First-principles data

DFT-PBEsol predicts that an yttrium atom occupying a scandium lattice site in MgSc$_2$S$_4$ (space group I4$_1$/amd) (1 in 8) has a computed width of the largest electronic gap close to E$_F$ of 1.476 eV and a computed HOMO-LUMO energy gap ΔE$_{HL}$ of 1.476 eV. When undoped MgSc2S4 (Fd-3m) is measured, the band gap is 3.0 eV (powder, 300 K, optical). r2SCANh predicts that MgZnO$_2$ (space group R$\bar{3}$m) has a computed width of the largest electronic gap close to E$_F$ of 4.270 eV and a computed HOMO-LUMO energy gap ΔE$_{HL}$ of 4.270 eV. In experiments on Mg0.5Zn0.5O (alloy), the band gap is 4.5 eV (film). DFT-PBEsol predicts that a gallium atom occupying a tin lattice site in SnSi$_4$C$_5$ (space group Cm) (1 in 5) has a computed width of the largest electronic gap close to E$_F$ of 0.851 eV and a computed HOMO-LUMO energy gap ΔE$_{HL}$ of 0.000 eV. LAK predicts that a neutral hafnium monovacancy (site 1 of 2) in Hf$_3$ZrO$_8$ (space group I$\bar{4}$2m) (24-atom cell) has a computed width of the largest electronic gap close to E$_F$ of 3.910 eV and a computed HOMO-LUMO energy gap ΔE$_{HL}$ of 3.910 eV. PBE0 gives a bismuth atom occupying a tin lattice site in SnGeSi$_2$O$_8$ (space group Pm) (1 in 4) a computed width of the largest electronic gap close to E$_F$ of 1.958 eV and a computed HOMO-LUMO energy gap ΔE$_{HL}$ of 0.000 eV. PBE0@PBE gives a zirconium atom occupying a hafnium lattice site (next to 6 S) in HfSSe (space group P$\bar{3}$m1) (1 in 8) a computed width of the largest electronic gap close to E$_F$ of 1.822 eV and a computed HOMO-LUMO energy gap ΔE$_{HL}$ of 1.822 eV. revTPSS gives an antimony atom occupying a mercury lattice site in Cd$_2$HgSSe$_2$ (space group Imm2) (1 in 5) a computed width of the largest electronic gap close to E$_F$ of 0.840 eV and a computed HOMO-LUMO energy gap ΔE$_{HL}$ of 0.000 eV. AM05 gives a neutral Ga vacancy in 2H-CuGaO2 (space group P63/mmc) (32-atom cell) a computed width of the largest electronic gap close to E$_F$ of 1.174 eV and a computed HOMO-LUMO energy gap ΔE$_{HL}$ of 0.000 eV. In experiments on undoped CuGaO2 (phase not stated), the optical gap is 3.6 eV (direct absorption edge, at F and L points). PBE0@PBE predicts that a neutral calcium antisite on the magnesium site in CaMgH$_4$ (space group P2$_1$/m) (24-atom cell) has a computed width of the largest electronic gap close to E$_F$ of 4.189 eV and a computed HOMO-LUMO energy gap ΔE$_{HL}$ of 4.189 eV. DFT-r2SCAN predicts that a neutral oxygen monovacancy (site 2 of 2) in SnSiO$_4$ (space group C222$_1$) (24-atom cell) has a computed width of the largest electronic gap close to E$_F$ of 3.680 eV and a computed HOMO-LUMO energy gap ΔE$_{HL}$ of 3.680 eV. DFT-HSE06 predicts that a neutral rubidium self-interstitial in RbKTiCl$_6$ (space group F$\bar{4}$3m) (36-atom cell) has a computed width of the largest electronic gap close to E$_F$ of 2.475 eV, a computed HOMO-LUMO energy gap ΔE$_{HL}$ of 0.294 eV, a net spin magnetisation per cell of 1 μB and a largest atomic spin magnetic moment of 0.480 μB. DFT-PBEsol gives B6P (space group R-3m) a computed width of the largest electronic gap close to E$_F$ of 2.395 eV and a computed HOMO-LUMO energy gap ΔE$_{HL}$ of 2.395 eV. Measurements on it find a band gap of 3.4 eV (rhombohedral, 298 K, indirect). revPBE+D3(BJ) predicts that a carbon atom occupying a nitrogen lattice site in willemite-II Si$_3$N$_4$ (1 in 16) has a computed width of the largest electronic gap close to E$_F$ of 2.383 eV and a computed HOMO-LUMO energy gap ΔE$_{HL}$ of 1.039 eV. Experimentally, undoped Si3N4 (amorphous) has a band gap of 5.0 eV (stoichiometric). DFT-PBE predicts that O substituting for F in CaFCl (space group P4/nmm) (under +0.75% of biaxial strain in the (001) plane, 25% O) has a computed width of the largest electronic gap close to E$_F$ of 5.067 eV and a computed HOMO-LUMO energy gap ΔE$_{HL}$ of 0.107 eV. DFT (LDA) gives a neutral phosphorus antisite on the arsenic site in Al$_4$P$_3$As (space group I$\bar{4}$2m) (under -0.5% of biaxial strain in the (001) plane, 40-atom cell) a computed width of the largest electronic gap close to E$_F$ of 1.369 eV and a computed HOMO-LUMO energy gap ΔE$_{HL}$ of 1.369 eV. DFT-r2SCAN gives the neutral argon interstitial in In$_2$AlP$_3$ (space group P3m1) (24-atom cell) a computed width of the largest electronic gap close to E$_F$ of 0.429 eV and a computed HOMO-LUMO energy gap ΔE$_{HL}$ of 0.429 eV. SCAN predicts that In$_2$O$_3$ (space group R3m) has a computed width of the largest electronic gap close to E$_F$ of 1.027 eV and a computed HOMO-LUMO energy gap ΔE$_{HL}$ of 1.027 eV. Experiment gives In2O3 (cubic, Ia-3) a band gap of 2.8 eV (direct). HSE06@PBE predicts that an antimony atom occupying a bismuth lattice site in Li$_3$Bi (space group P6$_3$/mmc) (1 in 6) has a computed width of the largest electronic gap close to E$_F$ of 0.856 eV and a computed HOMO-LUMO energy gap ΔE$_{HL}$ of 0.856 eV. As measured, undoped Li3Bi (Fm-3m) has a band gap of 0.7 eV (thermal gap). DFT-PBE gives a titanium atom occupying a zirconium lattice site in HfZrO$_4$ (space group P$\bar{4}$m2) (1 in 4) a computed width of the largest electronic gap close to E$_F$ of 3.437 eV and a computed HOMO-LUMO energy gap ΔE$_{HL}$ of 3.437 eV. r2SCAN+D3(BJ) gives Ge$_3$Si$_3$N$_8$ (space group C2) a computed width of the largest electronic gap close to E$_F$ of 3.212 eV and a computed HOMO-LUMO energy gap ΔE$_{HL}$ of 3.212 eV. PBE+D3 predicts that a boron atom occupying a carbon lattice site in SiC (space group Imm2) (under +2.25% of biaxial strain in the (110) plane, 1 in 16) has a computed width of the largest electronic gap close to E$_F$ of 0.954 eV and a computed HOMO-LUMO energy gap ΔE$_{HL}$ of 0.000 eV. Measurements on undoped SiC (8-layer polytype, P63mc) find a band gap of 2.8 eV (optical). DFT-r2SCAN gives a neutral N vacancy (site 4 of 4) in Ge3N4 (space group P31c) (28-atom cell) a computed width of the largest electronic gap close to E$_F$ of 1.532 eV and a computed HOMO-LUMO energy gap ΔE$_{HL}$ of 0.000 eV. PBE0 predicts that a neutral O vacancy (site 4 of 8) in Zn2GaAl3O8 (space group Cm) (28-atom cell) has a computed width of the largest electronic gap close to E$_F$ of 4.270 eV and a computed HOMO-LUMO energy gap ΔE$_{HL}$ of 4.270 eV. DFT (LDA) gives a neutral zinc antisite on the tin site in ZnSnN$_2$ (space group R3m) (28-atom cell) a computed width of the largest electronic gap close to E$_F$ of 0.229 eV and a computed HOMO-LUMO energy gap ΔE$_{HL}$ of 0.000 eV. PBEsol+D3(BJ) gives a neutral oxygen self-interstitial in corundum-type Ga$_2$O$_3$ (40-atom cell) a computed width of the largest electronic gap close to E$_F$ of 2.086 eV and a computed HOMO-LUMO energy gap ΔE$_{HL}$ of 2.086 eV. Measurements on undoped Ga2O3 (α, corundum, R-3c) find a band gap of 5.1 eV. PBE+D3(BJ) gives a lead atom occupying an aluminum lattice site in AlBNP (space group P3m1) (1 in 9) a computed width of the largest electronic gap close to E$_F$ of 0.800 eV and a computed HOMO-LUMO energy gap ΔE$_{HL}$ of 0.000 eV. HSEsol predicts that an aluminum atom occupying a silicon lattice site (site 1 of 2) in ScSi$_2$TaO$_8$ (space group I$\bar{4}$m2) (16.7% Al) has a computed width of the largest electronic gap close to E$_F$ of 4.307 eV, a computed HOMO-LUMO energy gap ΔE$_{HL}$ of 0.440 eV, a net spin magnetisation per cell of 0.998 μB and a largest atomic spin magnetic moment of 0.189 μB. DFT-HSE06 gives a cadmium atom occupying an aluminum lattice site in a sheet of MgAl$_2$H$_8$ (1 in 8) (remark: doubtful) a computed width of the largest electronic gap close to E$_F$ of 2.783 eV and a net spin magnetisation per cell of 1 μB. DFT-PBEsol gives Cd$_5$ZnSe$_3$Te$_3$ (space group Cm) a computed width of the largest electronic gap close to E$_F$ of 0.328 eV and a computed HOMO-LUMO energy gap ΔE$_{HL}$ of 0.328 eV. TPSS predicts that a selenium atom occupying a phosphorus lattice site in Al$_2$AsP (space group P$\bar{4}$m2) (1 in 8) has a computed width of the largest electronic gap close to E$_F$ of 1.399 eV and a computed HOMO-LUMO energy gap ΔE$_{HL}$ of 0.000 eV. B3LYP gives a selenium atom occupying a sulfur lattice site in LaCuOS (space group P4/nmm) (1 in 8) a computed width of the largest electronic gap close to E$_F$ of 3.334 eV and a computed HOMO-LUMO energy gap ΔE$_{HL}$ of 3.334 eV. Experimentally, undoped LaCuOS (tetragonal, P4/nmm) has a band gap of 3.14 eV (direct). HSE06@PBE gives YNbO$_4$ (space group P2/c) a computed width of the largest electronic gap close to E$_F$ of 5.401 eV and a computed HOMO-LUMO energy gap ΔE$_{HL}$ of 5.401 eV. In experiments on YNbO4 (C2/c), the band gap is 4.1 eV (powder, absorption edge and luminescence excitation).